Formula  Space group  System  Functional  Result  measured
SmAu₂Ge₂  No. 139  -  the Hubbard-I limit (on PBEsol, with multiplets scaled to measurement)  f ion's valence in the Hubbard-I limit 3; energy to bring an electron from the filled bands into the f shell, in the Hubbard-I limit 0.6 eV  -
gadolinium chromate(V) zircon  -  -  r2SCAN+U  formation energy -2.7 eV/atom  -
BeBrF  No. 15  -  r2SCAN+rVV10  theoretical least direct gap 6.37 eV  -
S2O3Cl3  C2  -  r2SCAN+D4  formation energy -0.7 eV/atom  -
K₄ZnCrSe₄  No. 67  -  PBE  volume 31 Å³/atom  -
Ti₂ZnGa  No. 123  -  r2SCAN  density 6.17 g/cm³; energy above competing phases 11 meV/atom; cohesive energy 3.84 eV/atom; states at Fermi level 0.32 per eV per atom  -
ScZrB₄  No. 191  -  r2SCAN  formation energy -1.0 eV/atom  -
Mn₅Ni₅H  No. 12  -  r2SCAN  net magnetic moment 2.1 μB/atom  -
AgPI2F6  P2/m  -  r2SCAN  formation energy -2.0 eV/atom  -
KSrCoF₆  No. 2  -  r2SCAN+U  largest atomic moment 3.12 μB; magnetisation 0.00 T; lead of parallel spins over the best other order -1 meV per magnetic atom  -
Cs₂PbO₃  No. 63  -  r2SCAN  density 6.37 g/cm³; energy above competing phases -71 meV/atom; cohesive energy 3.47 eV/atom  -
CsGdPt₄Ga₂  No. 187  -  r2SCAN  formation energy -0.7 eV/atom  -
germanium(II) sulfide  No. 63  -  PBE  theoretical least direct gap 1.02 eV  GeS (Pnma): smallest direct gap 1.7 eV (single crystal, 20 K, photoreflectance)
Lu₆MnPb₂  No. 189  -  r2SCAN  theoretical band gap 0.0 eV  -
Zr3Ti2As3  P63/mcm  -  r2SCAN  density 6.90 g/cm³; energy above competing phases 97 meV/atom; cohesive energy 5.44 eV/atom; states at Fermi level 0.96 per eV per atom  -
PtC₂O₂Cl₂  No. 63  gap: HSE06, wavelength: 589, thickness: 500  r2SCAN+D4  theoretical Kane energy of the transition across the least direct gap 1.44 eV  -
Li2CuAs  F-43m  -  HSE06  theoretical least direct gap 1.51 eV  -
Li₂SrEuF₆  No. 155  -  r2SCAN+U, with Eu²⁺ and U = 5 eV  position of the lowest empty 4f level by r2SCAN+U 14.9 eV; position of the highest filled 4f level by r2SCAN+U 3.9 eV  -
LuIrGe  No. 62  -  r2SCAN  bulk modulus 157 GPa  -
BaNi₂O₆  No. 162  -  r2SCAN+U  formation energy -1.0 eV/atom  -
sodium vanadium trioxide  No. 63  -  r2SCAN  volume 15 Å³/atom  NaVO3 (Cc): volume 13.74 Å³/atom (diffraction)
Fe₃Zn  No. 194  -  r2SCAN  volume 12 Å³/atom  -
UO3  C2221  no spin  r2SCAN  formation energy -3.2 eV/atom  UO3 (orthorhombic): formation enthalpy -1223.8 kJ/mol (298 K)
RuCdSn₄  No. 140  -  r2SCAN  formation energy 0.0 eV/atom  -
Ca₂NiH₅  No. 31  -  r2SCAN  theoretical least direct gap 0.84 eV  -
Be2InF7  C2/m  -  r2SCAN  volume 16 Å³/atom  -
BaNi₂(AsO₄)₂  No. 148  -  DFT (r2SCAN)  band gap of the r2SCAN run from which G0W0 starts 3.03 eV  -
CaNi₄Mn₃O₁₂  No. 204  -  r2SCAN  largest atomic moment 3.25 μB; magnetisation 0.93 T; size of the spin polarisation at Fermi level 100 %; lead of parallel spins over the best other order 4 meV per magnetic atom  -
Li3Ni3OF7  R3m  -  r2SCAN+U  largest atomic moment 1.69 μB; magnetisation 0.00 T; lead of parallel spins over the best other order -1 meV per magnetic atom  -
LuAcWO6  P-31c  -  HSE06  theoretical least direct gap 4.73 eV  -
K₂Mn₂OSe₂  No. 139  -  r2SCAN+rVV10  largest altermagnetic splitting 1.02 eV; mean altermagnetic splitting 0.505 eV; lead of the best altermagnetic order over the best other 0.1 meV per magnetic atom  -
LiLaSbH  No. 187  -  PBE  net magnetic moment 0.0 μB/atom  -